DFT results

At the r2SCAN level, TaPtCuAl (F4̄3m) shows a ΔHf of -0.45 eV/atom. At the BEEF-vdW level, rhombohedral Ni₃C shows a cell volume per atom of 10.0 Å³ per atom. At the HSE06 level, ZrTa3Ga2 (Fmm2) shows a calculated energy gap of 0.00 eV. According to PBEsol+DMFT, RuPd₂Al₃ (P4/mmm) has a largest lasting magnetic moment of any d shell in the paramagnetic regime of 0.046 μ_B, a largest instantaneous d-electron local moment of 1.349 μ_B and a mass enhancement m*/m of 1.033. According to HSE06, Sn₂Pb₃Si₃ (R3m) has a calculated energy gap of 0.00 eV. At the HISS level, AlBNP (Pmm2) (-1.2% uniaxial strain along [001]) shows a density of states N(E) averaged over approximately EF ± 0.2 eV of 0.134 states/eV per atom. According to PBEsol, ordered Ga₀.₂Al₀.₈As (I4̄m2) has a frequency of the lowest Γ-point optical mode (negative values denote imaginary frequencies) of 64.12 cm⁻¹, a mean clamped-ion dielectric constant of 10.22 and a mean long-wavelength refractive index of 3.197. At the PBEsol level, Ti₂NbCu₃ (P6̄m2) (remark: doubtful: the cell is unstable against strain in DFT) shows an elastic constant C11 of 128.8 GPa, an elastic constant C12 of 183.7 GPa, an elastic constant C13 of 89.91 GPa, an elastic constant C33 of 265.2 GPa and an elastic constant C44 of 48.32 GPa. At the r2SCAN level, Co2In3 (P-3m1) shows a cell volume per atom of 17.8 Å³ per atom. At the PET-OMat-S (machine-learned potential) level, Ag₂InBS₄ (I4̄) shows an elastic constant C44 of 25.32 GPa, a Poisson's ratio (Voigt–Reuss–Hill average) of 0.357, a longitudinal wave velocity of the polycrystalline aggregate of 4.454 km/s, an aggregate shear-wave velocity VS of 2.098 km/s and a ΘD (elastic) of 256.5 K. According to LDA, BaCuGe (P-6m2) has a cell volume per atom of 24.1 Å³ per atom. According to PET-OMat-S (machine-learned potential), Au4AgSn3 (Pmm2) (+2% uniaxial strain along [001], other dimensions held) has an energy relative to the unstrained structure of 2.197 meV/atom and a σ (uniaxial, tension positive) of 1.473 GPa. According to BEEF-vdW, ordered In₀.₅Al₀.₅P₀.₂₅As₀.₇₅ (P4̄m2) has a calculated energy gap of 0.69 eV. At the PBEsol level, CoPtB2 (Amm2) shows a cell volume per atom of 9.1 Å³ per atom. According to PET-OMAD-S (machine-learned potential), ordered Mg₀.₅Hg₀.₅Te (P3m1) has a bulk modulus of 38 GPa. According to HISS, InAgSn₈ (C222) (on the lattice of AgAuSn8) has a calculated energy gap of 0.00 eV. At the PET-OMAD-S (machine-learned potential) level, SnSbAs₂ (Cm) shows a frequency of the lowest Γ-point optical mode (negative values denote imaginary frequencies) of 67.37 cm⁻¹. According to vdW-DF-cx, ScAgCuIn (F4̄3m) has a density of states N(E) averaged over approximately EF ± 0.2 eV of 0.386 states/eV per atom and an average Fermi velocity of 5.981 10⁵ m/s. According to HSE06, NaSmO₂ (I4₁/amd) has a net magnetization of 1.25 Bohr magnetons per atom. According to LAK, Sc₂HfCu (P4/mmm) (+1% uniaxial strain along [001], other dimensions held) has a density of states N(E) averaged over approximately EF ± 0.2 eV of 0.993 states/eV per atom and an average Fermi velocity of 2.882 10⁵ m/s. At the TPSSh level, ordered Ca₂NCl₀.₅I₀.₅ (P6̄m2) (at 4 GPa) shows a calculated minimum direct energy gap of 3.200 eV. At the HSE06 level, Y₆Co₄NiPd (I4/mmm) shows a cell volume per atom of 20.5 Å³ per atom. At the HSE06 level, CdI2-type GeI₂ (+0.75% biaxial strain in the (0001) plane) shows a calculated minimum direct energy gap of 2.615 eV. In experiments on unstrained GeI2 (P-3m1), the band gap is 2.59 eV (optical measurement). At the r²SCAN+D3(BJ) level, HfRuI₆ (P3̄1m) (-0.75% biaxial strain in the (0001) plane) shows an energy relative to the unstrained structure of 0.321 meV/atom and an average in-plane stress (σxx + σyy)/2 (tensile > 0) of -0.196 GPa. According to HSE06, KAlGe (P-6m2) has a calculated energy gap of 0.60 eV. At the HISS+SOC level, Al4PAs2Sb (Pmm2) shows a calculated energy gap of 1.60 eV. At the G0W0+BSE level, MgZnTe2 (Pmc21) shows a BSE refractive index at 589 nm of 2.774. At the PBEsol level, ordered BeZnS₀.₅Te₁.₅ (P4̄m2) shows a calculated minimum direct energy gap of 1.221 eV. According to PET-OMat-S (machine-learned potential), ordered PdIn₀.₂₅Ga₀.₇₅Sn (P4̄3m) has an aggregate shear-wave velocity VS of 1.241 km/s and a ΘD (elastic) of 151.2 K. According to LDA, VWTiRu (F4̄3m) has a density of states N(E) averaged over approximately EF ± 0.2 eV of 0.529 states/eV per atom, an average Fermi velocity of 4.918 10⁵ m/s, a modulus of rigidity (Hill average) of 94.69 GPa, an E_Hill of 253.3 GPa, an elastic constant C11 of 424.8 GPa and an elastic constant C12 of 177.7 GPa. At the PBEsol level, NaK₂Cl₃ (I4/mmm) shows a ΔHf of -1.92 eV/atom. At the r2SCAN level, MnIr₂ (Cmmm) (+1.2% uniaxial strain along [010]) (remark: doubtful: two programs disagree under PBEsol) shows a shortest Ir–X distance (X in the first shell) of 2.656 Å.